Calculated properties

β′-AgZn, +0.5% uniaxial strain along [111] / WC / density of states N(E) averaged over approximately EF ± 0.2 eV 0.251 states/eV per atom / average Fermi velocity 14.00 10⁵ m/s
delafossite copper scandium oxide (R-3m, No. 166), at 6 GPa / optB88-vdW / volume 12.6 Å3/atom; vs experiment: CuScO2 (R-3m) at ambient pressure: volume = 12.75 Å³/atom (diffraction)
cubic lutetium mononitride (LuN) (Fm-3m, No. 225), +0.8% biaxial strain in the (001) plane / PBEsol / lowest optical phonon frequency at Γ (imaginary shown as negative) 189.0 cm-1
tetragonal cobalt nickel silicide Co₂NiSi₆ (I4/mmm, No. 139) / PBEsol / density of states N(E) averaged over approximately EF ± 0.2 eV 0.242 states/eV per atom
trigonal Ge₂SbBiTe₅ (P3m1, No. 156) / rev-vdW-DF2 / average electron effective mass 0.11 m_0
Fe5Co3 (C2/m) / PBEsol / density of states N(E) averaged over approximately EF ± 0.2 eV 0.744 states/eV per atom / spin polarization near the Fermi level -42.72 % / maximum local spin moment 2.529 μB
triclinic vanadia (V₂O₅) (P-1, No. 2), +3% biaxial strain in the (100) plane, other dimensions held / HSE06 / calculated lowest direct band-gap energy E_dir 3.072 eV; vs experiment: unstrained V2O5 (Pmmn): smallest direct gap = 2.3 eV (powder, diffuse reflectance)
CuAu-I ordered InGaAs₂ / PET-OMAD-S+D3(BJ) (machine-learned potential) (remark: without LO-TO splitting) / maximum zone-center phonon frequency (no LO-TO splitting) 247 cm-1
Zr₂N₂ClBr, atomically thin sheet / PBEsol (remark: without LO-TO splitting) / maximum zone-center phonon frequency (no LO-TO splitting) 650 cm-1
orthorhombic strontium calcium titanium oxide SrCaTi₂O₆ (Cmmm, No. 65), +2% biaxial strain in the (001) plane / rigid-ion Morse (force field) / energy relative to the unstrained structure 7.134 meV/atom / mean in-plane stress σ∥ (positive = tensile) 4.792 GPa
CaCl2 (P42/mnm) / PET-MAD-S 1.6 (machine-learned potential) / volume 28.6 Å3/atom; vs experiment: CaCl2 (Pnnm): volume = 28.09 Å³/atom (diffraction)
zincblende cadmium(II) telluride (F-43m, No. 216), -1.5% biaxial strain in the (001) plane / PBEsol / volume 33.9 Å3/atom; vs experiment: unstrained CdTe (F-43m): volume = 34.01 Å³/atom (diffraction)
KH2N (P42/ncm) / PBE+D3(BJ) / calculated E_gap 2.60 eV
1T-palladium ditelluride / LDA / volume 23.2 Å3/atom; vs experiment: volume = 23.90 Å³/atom (113 K, diffraction)
cubic barium tin oxide (Pm-3m, No. 221), started as P4mm / PBEsol / volume 14.1 Å3/atom; vs experiment: volume = 13.87 Å³/atom (diffraction)
ZrTiN2 (P2/m) / PET-OMAD-S (machine-learned potential) / heat of formation -1.92 eV/atom